We ran DFT-HSE06 on TiSiC$_2$ (P$\bar{4}$m2, tetragonal) (at a pressure of 5 GPa) and found that its calculated smallest direct gap is 1.535 eV.
We ran DFT-PBEsol on Be2CdZn3Te6 (P3m1) and found that its elastic Debye temperature θ$_D$ is 232.4 K.
When L12 Au$_3$Ni is calculated with EAM (force field), the atomic volume is 16 Å^3/atom.
We ran DFT-HSE06 on GaSc$_2$N$_3$ (Pmmn, orthorhombic) (remark: doubtful: it includes the strain energy of another functional's geometry) and found that its E$_{form}$ is -1.4 eV/atom.
When tetragonal PbO ((110) plane strained biaxially by +3%) is calculated with DFT (LDA), the atomic volume is 20 Å^3/atom. Experimentally, unstrained PbO (P4/nmm) has a volume of 19.83 Å³/atom (295 K, diffraction).
We ran HISS+SOC on PbMg4S3Se2 (C2/m) and found that its calculated smallest direct gap is 2.890 eV.
We ran DFT-HSE06 on PtSr$_2$Ge (Amm2, orthorhombic) and found that its calculated band gap is 0.0 eV.
We ran r2SCAN+D3(BJ) on hexagonal GaTe (remark: doubtful) and found that its c-axis κ$_{lat}$ at room temperature is 1.107 W/m-K. In experiments on GaTe (C2/m), the thermal conductivity is 8 W/(m K) (single crystal, 300 K, laser flash).